Simulation summary

According to PET-OMat-S (machine-learned potential), ordered Ta0.5Nb0.5C (R-3m, rhombohedral) has a volume per atom of 11.3 Å³ per atom.
According to PBEsol, hexagonal diamond Si (P63/mmc, hexagonal) has a volume per atom of 20.1 Å³ per atom. Measurements on Si (Fd-3m) find a volume of 20.02 Å³/atom (298 K, diffraction).
At the MACE-MPA-0 (machine-learned potential) level, CuAu-ordered AlGaAs2 (P-4m2) shows a volume per atom of 23.6 Å³ per atom.
At the PET-OMAD-S (machine-learned potential) level, LaY (R3m, rhombohedral) shows a volume per atom of 32.6 Å³ per atom.